H6SiC3ONF5 (Pnma): theory against experiment

### Volume
| source | value | notes |
|---|---|---|
| expt. | 11.68 Å³/atom | 150 K, diffraction |
| r2SCAN | 11.63 Å³/atom | calculated |